DFT results

strontium iodide SrI₂ in Pbca, orthorhombic, (010) slab, film thickness 22.7 Å | r2SCAN+D3(BJ)-ATM | conduction band minimum below the vacuum level 2.5 eV
D019 WIr₃, point defect Co_W, 1 of 6 replaced | PBEsol+DMFT | maximum long-time d-shell magnetic moment in the paramagnetic phase 1.484 Bohr magnetons | highest instantaneous on-site magnetic moment of the d electrons 1.853 Bohr magnetons
vanadium telluride V₂Te in P4/nmm, tetragonal, point defect P_Te, 1 of 8 replaced | PET-OMat-S (machine-learned potential) (remark: doubtful: it includes the strain energy of another functional's geometry) | substitution energy E_sub -0.8 eV
CaV2O6 in C2/m, Cr substituting for V, 1 in 6 | DFT (PBEsol) | a-axis length 10.47 Å | cell parameter along the b axis 3.632 Å | c 7.093 Å | ⟨d⟩ from the doped site to its 5 NNs 1.791 Å | change in average atomic volume -2.480 %
rock salt CdS | HSE06 hybrid DFT | calculated maximum gap around the Fermi energy 1.178 eV | calculated gap between the highest occupied and lowest unoccupied levels 1.178 eV [measured: CdS (P63mc): band gap 2.42 eV (bulk)]
TaCl3Br in Immm, neutral Br vacancy, 30-atom cell | r2SCAN+D3(BJ) | average outward relaxation of the first-neighbor shell around the defect 0.041 Å | maximum atomic displacement in the host lattice 0.180 Å
strontium zinc oxide SrZnO₂ in R3̄m, rhombohedral | vdW-DF-cx | calculated energy gap 2.2 eV [measured: SrZnO2 (Pnma): band gap 3.95 eV (nanostructure, optical absorption edge)]
titanium indium nitride Ti₅In₂N₃ in R3̄m, rhombohedral, point defect Tl_In, 1 of 8 replaced | DFT (PBEsol) | DOS near EF (about ±0.4 eV) 0.524 states/eV per atom
Zn₂SiO₄ in R3̄, rhombohedral | AM05+U | orientationally averaged effective hole mass (harmonic average) 4.063 m0
pyrochlore In₂Si₂O₇, point defect Sb_Si, 1 of 8 replaced | LMBJ | calculated maximum gap around the Fermi energy 3.701 eV | calculated gap between the highest occupied and lowest unoccupied levels 0.000 eV
strontium ruthenium silicide SrRuSi₃ in I4mm, tetragonal, neutral point defect V_Ru, vs. pure elements, 25 atoms/cell | HSE06 hybrid DFT (remark: doubtful: it includes the strain energy of another functional's geometry) | defect formation enthalpy ΔHf 2.0 eV
Cr4ZnGaS8 in I-4m2, neutral Zn-on-S antisite (next to 3 Cr and 1 Zn), 28-atom cell, from the pure elements | HSE06 hybrid DFT (remark: doubtful: it includes the strain energy of another functional's geometry) | defect formation enthalpy ΔHf 2.8 eV
calcium silver phosphide CaAg₄P₂ in P4₂/mnm, tetragonal, (001) slab, film thickness 8.2 Å | HSE06 hybrid DFT (remark: doubtful: it includes the strain energy of another functional's geometry) | E_surf 0.7 J m-2
gallium tantalum oxide GaTaO₄ in C2/m, monoclinic | SOGGA | volume per atom 12 Å³/atom
YPdZn intermetallic in P6̄2m, hexagonal, (101̄0) slab, film thickness 18.7 Å | r2SCAN+D3(BJ) | DOS near EF (about ±0.2 eV) 0.698 states/eV per atom
IrCo₃Ni intermetallic in R3m, rhombohedral | DFT (PBEsol) | DOS near EF (about ±0.2 eV) 1.319 states/eV per atom | spin polarization P close to the Fermi level -36.97 % | G_VRH 129.2 GPa | modulus of elasticity (Hill average) 330.9 GPa | elastic constant C11 479.3 GPa | elastic constant C12 175.2 GPa
hafnium titanium nitride Hf₃Ti₂N₅ in I4/mmm, tetragonal | r2SCAN+SOC | DOS near EF (about ±0.2 eV) 0.391 states/eV per atom
Y₂Co₂Ga intermetallic in Cmmm, orthorhombic, (100) slab, film thickness 3.7 Å | r2SCAN meta-GGA | DOS near EF (about ±0.2 eV) 0.839 states/eV per atom | spin polarization P close to the Fermi level -2.96 % | maximum site-projected spin moment 1.566 Bohr magnetons
nickel vanadium selenide NiV₂Se₄ in C2/m, monoclinic, (010) slab, film thickness 8.3 Å | HSE06 hybrid DFT (remark: doubtful: it includes the strain energy of another functional's geometry) | E_surf 0.6 J m-2
FeNi6Ge in P4/mmm | DFT (PBEsol) | a-axis length 3.514 Å | c 6.997 Å
BaPtIn₂ intermetallic in Cmcm, orthorhombic | r2SCAN meta-GGA | formation energy -0.8 eV/atom
Hg₃Se₂Cl₂ in I2₁3, cubic, point defect As_Se, 1 of 8 replaced | DFT (PBEsol) | total spin magnetic moment of the cell 0.998 Bohr magnetons | maximum site-projected spin moment 0.226 Bohr magnetons
Pt₅Pd₃ intermetallic in P4/mmm, tetragonal | DFT (PBEsol) (remark: without LO-TO splitting) | highest phonon wavenumber at q = 0 (without LO–TO splitting) 212 cm^-1
bismuth niobium oxide BiNbO₄ in P1̄, triclinic, point defect Ir_Nb (site 1 of 2), 1 of 4 replaced | rev-vdW-DF2 (remark: doubtful) | calculated maximum gap around the Fermi energy 1.247 eV [measured: BiNbO4 (P-1): optical gap 3.36 eV (at an unstated temperature, by diffuse reflectance, on a polycrystal)]